Compound	Symmetry	System	Theory	Remark	Result	experimental value
wurtzite aluminum antimonide	P6₃mc	-	MACE-MPA-0 (machine-learned potential)	-	compression modulus 52 GPa	AlSb (zincblende, F-43m): bulk modulus 58.2 GPa
monoclinic HfO2	P21/c	-3% uniaxial strain along [001]	PBEsol	-	mean atomic volume 11 Å³ per atom	unstrained HfO2 (P21/c): volume 11.53 Å³/atom (diffraction)
InGa5Al2Te8	P3m1	-	PET-OMAD-S+D3(BJ) (machine-learned potential)	-	formation energy per atom -0.2 eV per atom	-
AlBiYScO₆	R3	-	r2SCAN0	-	theoretical minimum direct band gap 4.641 eV	-
MoW₂ZrN₄	P3m1	+3% strain along [112̄0], no Poisson relaxation	r²SCAN	-	near-Fermi-level density of states (DOS, window half-width ≈ 0.2 eV) 0.380 states/eV per atom; tension-positive uniaxial stress 15.22 GPa	-
ordered Sn₀.₁₂₅Ge₀.₈₇₅	R3	(0001)-plane biaxial strain: +1.2%	PBE	-	mean atomic volume 24 Å³ per atom	-
V2Mn5SbO12	C2/m	-	PBE+U	-	formation energy per atom -2.0 eV per atom	-
GaIn₅P₆	P3m1	-1.5% uniaxial deformation along [0001]	SCAN	-	reciprocal of the direction-averaged inverse hole effective mass 0.187 m_0	-
Co₇AgO₈	R3̄m	-	PBE	-	theoretical band-gap energy 0.0 eV	-
Sb2AlAs3	I-4m2	-	LDA	without LO-TO splitting	highest optical phonon frequency at Γ 348 cm⁻¹	-
FeLu₂CaO₆	R3̄	-	MACE-MPA-0 (machine-learned potential)	-	elastic modulus C44 30.03 GPa	-
CsBrF	I4/mmm	under biaxial strain of +1.5% in the (001) plane, other dimensions fixed	HSE06@PBE	-	theoretical minimum direct band gap 3.905 eV	-